DFT results

According to PBEsol, LaAgCdSb2 (P3m1, trigonal) (at 2 gigapascals) has a lowest q = 0 optical phonon frequency ν_opt (minus sign if imaginary) of 44.95 1/cm.
At the PET-OMat-S (machine-learned potential) level, CoSnCl5F (P1, triclinic) (at 2 gigapascals) shows a lowest q = 0 optical phonon frequency ν_opt (minus sign if imaginary) of 85.68 1/cm.
At the SevenNet-0 (machine-learned potential) level, RuNi7 (Fm-3m, cubic) shows a lowest q = 0 optical phonon frequency ν_opt (minus sign if imaginary) of 110.4 1/cm.
According to PET-OMat-S (machine-learned potential), WNi (Pmma) has a lowest q = 0 optical phonon frequency ν_opt (minus sign if imaginary) of 57.12 1/cm.
According to r2SCAN, Cs2AgTaSe4 (Fddd) (+1% uniaxial strain along [010]) has a lowest q = 0 optical phonon frequency ν_opt (minus sign if imaginary) of 13.38 1/cm.
At the r2SCAN+rVV10 level, 2H-MoTe2 (P63/mmc) shows a lowest q = 0 optical phonon frequency ν_opt (minus sign if imaginary) of 23.60 1/cm, a lattice thermal conductivity at 300 K, averaged over x, y and z of 18.56 W/(m·K), a lattice thermal conductivity perpendicular to the c axis at 300 K of 26.52 W/(m·K), a c-axis component of the lattice thermal conductivity tensor at 300 K of 2.647 W/(m·K) and an average lattice thermal conductivity of the isotopically pure crystal at 300 K of 19.85 W/(m·K). When it is measured, the thermal conductivity is 2.5 W/(m K) (single crystal, along c, 300 K, TDTR) and the thermal conductivity is 19 W/(m K) (single crystal, in the basal plane, 300 K, beam-offset TDTR).
According to r2SCAN, Pb7Sn3 (C2/m, monoclinic) ((001) plane strained biaxially by +2%, remaining dimensions unchanged) has a lowest q = 0 optical phonon frequency ν_opt (minus sign if imaginary) of 11.91 1/cm.
According to CHGNet 0.3.0 (machine-learned potential), Sr2CoO3 (Immm, orthorhombic) (in the unit cell of Ca2CoO3) has a lowest q = 0 optical phonon frequency ν_opt (minus sign if imaginary) of 97.48 1/cm.
At the HISS level, V2Mn (I4/mmm, tetragonal) (-1% isotropic strain within the (110) plane) shows a lowest q = 0 optical phonon frequency ν_opt (minus sign if imaginary) of 269.2 1/cm.
At the HSE06 level, Ru5Ge (P2/m) (-1% uniaxial strain along [010]) shows a lowest q = 0 optical phonon frequency ν_opt (minus sign if imaginary) of 41.21 1/cm.
According to r2SCAN, Nb4Rh4Sn3Sb (P-43m, cubic) has a lowest q = 0 optical phonon frequency ν_opt (minus sign if imaginary) of 73.96 1/cm.
According to r2SCAN, α-TiPt (-2% isotropic strain within the (001) plane) has a lowest q = 0 optical phonon frequency ν_opt (minus sign if imaginary) of 72.06 1/cm.
At the PBEsol level, InAl4P2N3 (R3m, rhombohedral) shows a lowest q = 0 optical phonon frequency ν_opt (minus sign if imaginary) of 56.71 1/cm.
According to PBEsol, Mg2CdZnO4 (Pmmm, orthorhombic) has a lowest q = 0 optical phonon frequency ν_opt (minus sign if imaginary) of 120.2 1/cm.
According to SOGGA11, VNb6In (Pm-3, cubic) has a lowest q = 0 optical phonon frequency ν_opt (minus sign if imaginary) of 92.35 1/cm.
At the r2SCAN level, YFe2Ga2C (P4/mmm, tetragonal) ((001) plane strained biaxially by +3%, remaining dimensions unchanged) shows a lowest q = 0 optical phonon frequency ν_opt (minus sign if imaginary) of 123.6 1/cm.
At the PBEsol level, BeZn3Te4 (P-43m) shows a lowest q = 0 optical phonon frequency ν_opt (minus sign if imaginary) of 59.21 1/cm, a mean clamped-ion dielectric constant of 8.605, a polarization-averaged long-wavelength refractive index of 2.933 and an extraordinary minus ordinary refractive index of 0.000.
According to PBEsol, Ti2InAl (I-4m2, tetragonal) has a lowest q = 0 optical phonon frequency ν_opt (minus sign if imaginary) of 143.3 1/cm, a ρ_ab (phonon-limited, 300 K) of 37.78 uOhm cm, a phonon contribution to the c-axis resistivity at 300 K of 25.38 uOhm cm, an EPC constant λ of 0.155 and an electron MFP at 300 K of 9.742 nm.
According to rVV10, SnI2 (P3m1, trigonal) (+1.12% [0001]/[1-100] shear strain) has a lowest q = 0 optical phonon frequency ν_opt (minus sign if imaginary) of 15.73 1/cm.
At the r2SCAN level, Mg5S2Te3 (I-4m2, tetragonal) shows a lowest q = 0 optical phonon frequency ν_opt (minus sign if imaginary) of 43.91 1/cm, a mean clamped-ion dielectric constant of 4.645, a polarization-averaged long-wavelength refractive index of 2.155 and an extraordinary minus ordinary refractive index of 0.008.
At the PBEsol+D3(BJ) level, LiSr2PO (P4/mmm, tetragonal) shows a lowest q = 0 optical phonon frequency ν_opt (minus sign if imaginary) of 71.34 1/cm.
According to PET-OMAD-S (machine-learned potential), In2SbAsS6 (Pmn21) has a lowest q = 0 optical phonon frequency ν_opt (minus sign if imaginary) of 16.29 1/cm.
According to rVV10, HfZrSnS6 (R3, rhombohedral) (at 2 gigapascals) has a lowest q = 0 optical phonon frequency ν_opt (minus sign if imaginary) of 44.48 1/cm.
At the r2SCAN level, Ag2AlGaS4 (I-4, tetragonal) shows a lowest q = 0 optical phonon frequency ν_opt (minus sign if imaginary) of 35.99 1/cm, a mean clamped-ion dielectric constant of 5.715, a polarization-averaged long-wavelength refractive index of 2.391 and an extraordinary minus ordinary refractive index of -0.068.
At the PET-OMat-S (machine-learned potential) level, TiCr2 (Fd-3m) (+0.5% uniaxial strain along [111]) shows a lowest q = 0 optical phonon frequency ν_opt (minus sign if imaginary) of 229.8 1/cm.
At the PET-OMAD-S (machine-learned potential) level, Cd2In3GaO8 (R-3m, rhombohedral) shows a lowest q = 0 optical phonon frequency ν_opt (minus sign if imaginary) of 84.71 1/cm, a lattice thermal conductivity at 300 K, averaged over x, y and z of 11.05 W/(m·K), a lattice thermal conductivity perpendicular to the c axis at 300 K of 10.85 W/(m·K), a c-axis component of the lattice thermal conductivity tensor at 300 K of 11.45 W/(m·K) and an average lattice thermal conductivity of the isotopically pure crystal at 300 K of 11.16 W/(m·K).
At the HSE06 level, Zn4SSe3 (P3m1) (at 3 GPa) shows a lowest q = 0 optical phonon frequency ν_opt (minus sign if imaginary) of 43.13 1/cm.
According to r2SCAN, AgZn2GaSe4 (I-42m) (-2.4% uniaxial strain along [110]) has a lowest q = 0 optical phonon frequency ν_opt (minus sign if imaginary) of 45.30 1/cm.
At the r2SCAN level, Li2HfWO6 (R-3, rhombohedral) shows a lowest q = 0 optical phonon frequency ν_opt (minus sign if imaginary) of 112.7 1/cm, a mean clamped-ion dielectric constant of 4.874, a polarization-averaged long-wavelength refractive index of 2.208 and an extraordinary minus ordinary refractive index of 0.053.
At the r2SCAN level, GdInO3 (R-3c, rhombohedral) shows a lowest q = 0 optical phonon frequency ν_opt (minus sign if imaginary) of -155.8 1/cm.
According to PBEsol, Y2In2S (R-3m, rhombohedral) (+1% isotropic strain within the (0001) plane) has a lowest q = 0 optical phonon frequency ν_opt (minus sign if imaginary) of 44.95 1/cm.
At the PBEsol level, ScPd2Ga2 (P-3m1, trigonal) shows a lowest q = 0 optical phonon frequency ν_opt (minus sign if imaginary) of 104.6 1/cm, a ρ_ab (phonon-limited, 300 K) of 20.72 uOhm cm, a phonon contribution to the c-axis resistivity at 300 K of 8.396 uOhm cm, an EPC constant λ of 0.311 and an electron MFP at 300 K of 11.38 nm.